{"formula": "Pb5Hf3Ti2O15", "sg": "Cm", "xc": "HSE06", "theoretical energy band gap [eV]": 3.9}
{"formula": "tetragonal MgHgSi2P4", "sg": "I-4", "xc": "r2SCANh", "theoretical energy band gap [eV]": 2.3}
{"formula": "monoclinic V6O13", "sg": "C2/m", "xc": "r2SCAN+U+rVV10", "theoretical energy band gap [eV]": 0.0, "lab value": "V6O13 (phase not stated): band gap 0.12 eV (100 K, insulating phase, approximate, angle-integrated photoemission gap, soft X-ray photoemission)"}
{"formula": "monoclinic SrHf(PO4)2", "sg": "C2/m", "xc": "HSE06", "theoretical energy band gap [eV]": 6.6}
{"formula": "rhombohedral Y18Cu6TiSi5S42", "sg": "R3", "xc": "r2SCANh", "theoretical energy band gap [eV]": 2.5}
{"formula": "monoclinic AgW2SbO8", "sg": "C2/m", "xc": "HSE06", "theoretical energy band gap [eV]": 3.3}
{"formula": "C5H8O5N2", "sg": "P-1", "xc": "HSE06", "theoretical energy band gap [eV]": 5.9}
{"formula": "orthorhombic LaScO3", "sg": "Pnma", "xc": "HSE06", "theoretical energy band gap [eV]": 5.9, "lab value": "band gap 6.0 eV (onset of optical conductivity)"}